Calculated properties

* tetragonal Ag₅Br₄F (I4/mmm): PBE+D3(BJ) (remark: doubtful: it includes the strain energy of another functional's geometry) energy of formation -0.5 eV/atom
* monoclinic F₃MoN₃Te (Cm): MS2 (remark: doubtful) mean electron mass 1.95 m_e
* hexagonal AgBa₆In (P-6m2), P = 0.5 GPa: RPBE density of states within about 0.2 eV of the Fermi level 1.292 states/eV per atom
* monoclinic ordered Ta₀.₅Nb₀.₅W (P2/m), ε_[010] = -1.5%, uniaxial: MACE-MPA-0 (machine-learned potential) energy relative to the unstrained cell 2.877 meV/atom, uniaxial stress, positive in tension -3.579 GPa
* monoclinic Ge₂SeSn₂Te₃ (Cm), uniaxial [001] strain of -3%, laterally clamped: DFT-PBE calculated smallest direct gap 0.298 eV
* tetragonal MnNi₆Pt (P4/mmm): PW91 (remark: doubtful) calculated band gap 0.0 eV
* cubic CaMn₆O₈ (Fm-3m): PBE+U net moment 1.7 μB/atom
* hexagonal BInN₂ (P-6m2): DFT (LDA) (remark: without LO-TO splitting) top optical phonon 917 cm-1
* Li2Pb (Fm-3m): PET-MAD-S 1.6 (machine-learned potential) volume 24 Å³/atom
* trigonal BaCaMgO₈Si₂Sr (P3m1): DFT-PBE lattice constant a 5.529 Å, lattice constant c 6.979 Å, density 4.256 g/cm³, mean distance to the nearest neighbour 1.853 Å, shortest distance from Si to its first shell of neighbours 1.611 Å, longest distance from Si to its first shell of neighbours 1.657 Å
* rhombohedral Sb, P = 6 GPa: PET-OMAD-S (machine-learned potential) volume 27 Å³/atom; vs observed: Sb (R-3m) at ambient pressure: volume 30.20 Å³/atom (diffraction)
* MgCdTe2 (R3m), +0.75% biaxial strain in the (0001) plane: DFT-PBE calculated smallest direct gap 1.339 eV
* monoclinic Mo₂Se₈VW (Pm): PBE+D3(BJ) energy of formation -0.6 eV/atom
* monoclinic ordered PbS₀.₅Te₀.₅ (C2/m), ε_[001] = -1.5%, uniaxial: DFT-PBEsol energy relative to the unstrained cell 1.124 meV/atom, uniaxial stress, positive in tension -0.795 GPa
* monoclinic LuO₈Ta₂Y (P2): DFT-PBEsol density 8.815 g/cm³, mean distance to the nearest neighbour 1.972 Å, lattice constant a 5.065 Å, lattice constant b 5.382 Å, lattice constant c 5.243 Å, β of the conventional cell 96.49 °
* HfNbC2 (P4/mmm): DFT-PBE density of states within about 0.2 eV of the Fermi level 0.304 states/eV per atom, mean Fermi velocity 7.017 10⁵ m/s
* tetragonal ordered KBr₀.₅I₀.₅ (P4/mmm), +2.25% [100]/[001] shear strain: DFT-PBE calculated band gap 3.1 eV
* monoclinic Ge₂IrMo (P2₁), (001) biaxial strain, ε = -2.4%: PW91 density of states within about 0.2 eV of the Fermi level 0.596 states/eV per atom
* tetragonal HfNbO₆Pb₂ (P4/mmm), +2.4% biaxial strain parallel to (110), zero out-of-plane strain: DFT-PBEsol density of states within about 0.2 eV of the Fermi level 0.382 states/eV per atom, energy relative to the unstrained cell 18.09 meV/atom, mean in-plane stress, positive in tension 8.859 GPa
* InOCl, sheet: hybrid DFT (HSE06) ionization energy 8.7 eV
* rhombohedral GaO₈Sc₃Zn₂ (R-3m): WC volume 12 Å³/atom
* low cristobalite (O₂Si), uniaxial [100] strain of +2.4%, laterally clamped: DFT-PBEsol (remark: without LO-TO splitting) top optical phonon 1195 cm-1; vs observed: unstrained O2Si (P41212): highest zone-centre phonon 1196 cm⁻¹ (powder, infrared spectroscopy)
* monoclinic ordered Si₀.₅Ge₀.₅ (Cm): DFT-PBE shortest distance from Si to its first shell of neighbours 2.364 Å, longest distance from Si to its first shell of neighbours 2.438 Å
* scheelite-type GeHfO₄, ε_[110] = +0.75%, uniaxial: DFT-PBE volume 11 Å³/atom; vs observed: unstrained GeHfO4 (I41/a): volume 10.34 Å³/atom (diffraction)